First-principles data

PBEsol run on YScB4 (Immm, No. 71) finished: volume = 10.9 Å³ per atom
PBEsol run on Ba8HfZrO12 (R-3, No. 148) finished: volume = 18.0 Å³ per atom
revPBE+D3(BJ) run on CaBi2 (Cmcm, No. 63) finished: volume = 29.4 Å³ per atom; vs expt.: volume 30.82 Å³/atom (diffraction)
PBEsol run on AlInGa2S6 (R3, No. 146) finished: volume = 18.8 Å³ per atom
rev-vdW-DF2 run on CrOCl (Pmmn, No. 59) finished: volume = 15.8 Å³ per atom
MACE-MPA-0 (machine-learned potential) run on HfCoNiSi2 (I-4m2, No. 119) finished: volume = 13.6 Å³ per atom
EAM (force field) run on NiCu6 (C2/m, No. 12) finished: volume = 11.8 Å³ per atom
PET-OMat-S (machine-learned potential) run on Ga6AsP3Sb2 (P1) finished: volume = 24.1 Å³ per atom
PBEsol run on ScInO3 (R3c, No. 161) finished: volume = 12.2 Å³ per atom
PBEsol run on BeZnTa6Ga2 (Amm2) finished: volume = 15.6 Å³ per atom
PBE run on Hf4N3 (R3m, No. 160) finished: volume = 13.4 Å³ per atom
MACE-MPA-0 (machine-learned potential) run on SrPb3 (Pm-3m, No. 221) finished: volume = 32.1 Å³ per atom; vs expt.: SrPb3 (P4/mmm): volume 30.84 Å³/atom (diffraction)
MACE-MPA-0 (machine-learned potential) run on Hg3Zn2Se2Te3 (R3m) finished: volume = 31.6 Å³ per atom
r²SCAN run on Ta4Nb2C3 (Cm, No. 8) finished: volume = 13.9 Å³ per atom
PBE run on Ta3Nb3C4P2 (R32, No. 155) finished: volume = 15.3 Å³ per atom
PBE run on ordered Hf0.5Zr0.5Ge (Pmmn, No. 59) finished: volume = 19.2 Å³ per atom